{"formula": "Cu3Sc", "sg": "I4/mmm", "xc": "r2SCAN+SOC", "volume per atom [Å3/atom]": 13.9}
{"formula": "hexagonal CaPtGa", "sg": "P6_3/mmc", "measured": "CaPtGa (Pnma): volume 20.14 Å³/atom (diffraction)", "xc": "vdW-DF2", "volume per atom [Å3/atom]": 23.1}
{"formula": "Al2Ge4O11", "sg": "P-1", "xc": "HSE06+D3(BJ)", "volume per atom [Å3/atom]": 13.5}
{"formula": "monoclinic InGa2P2Sb", "sg": "Cm", "xc": "vdW-DF-C09", "volume per atom [Å3/atom]": 25.0}